First-principles data

## Ba₂CuO₂F (space group R3̄m)
r²SCAN+rVV10 results
cell volume per atom: 21 Å3/atom

## In₂Ga₅N₇ (space group R3m)
PBEsol results
remark: doubtful: the gap is so narrow that the bands may be inverted
harmonic average of the effective mass of holes over crystal directions: 0.258 m₀

## RbAuS₂O₈ (space group P1̄)
G0W0+BSE results
binding energy of the lowest zero-momentum exciton: 2.616 eV
EX (lowest bright state): 4.665 eV
RI at 589 nm (incl. excitons): 1.726

## ordered W₀.₅Mo₀.₅Co (space group P4/mmm)
LDA results
cell volume per atom: 12 Å3/atom

## C4H8I4Sn (space group P-421c)
r²SCAN+D3(BJ)-ATM+SOC results
cell volume per atom: 19 Å3/atom
measured: volume = 19.25 Å³/atom (298 K, diffraction)

## Na₂MnSiSe₄ (space group P4̄), (100) plane strained biaxially by +1%, remaining dimensions unchanged
PBEsol+DMFT results
max. long-lived d moment (PM state): 4.762 Bohr magnetons
maximum instantaneous local moment of a d shell: 4.788 Bohr magnetons

## ordered CdSn₀.₅Ge₀.₅P₂ (space group P1)
SG4 results
formation energy: 0.0 eV per atom

## monoclinic arsenic telluride, +3% uniaxial deformation along [001]
HSEsol results
calculated energy band gap: 0.7 eV
measured: unstrained As2Te3 (monoclinic, C2/m): band gap = 1.0 eV (0 K)

## SrAgTeCl (space group P4/nmm)
PET-OMat-S (machine-learned potential) results
cell volume per atom: 27 Å3/atom

## Ta₃W₁₃ (space group Amm2), +2% uniaxial deformation along [010]
r2SCAN results
maximum first-shell bond length around tungsten: 2.821 Å
average transverse strain: -0.584 %

## Hf2TiSiO8 (space group Cmm2), -1% biaxial strain in the (001) plane
PBEsol results
calculated energy band gap: 2.1 eV

## Nb2MnIn (space group P4/mmm), -0.5% biaxial strain in the (001) plane
WC results
N(E) within ~0.2 eV of EF: 0.761 states/eV per atom
mean magnitude of the group velocity on the Fermi surface: 3.400 10⁵ m/s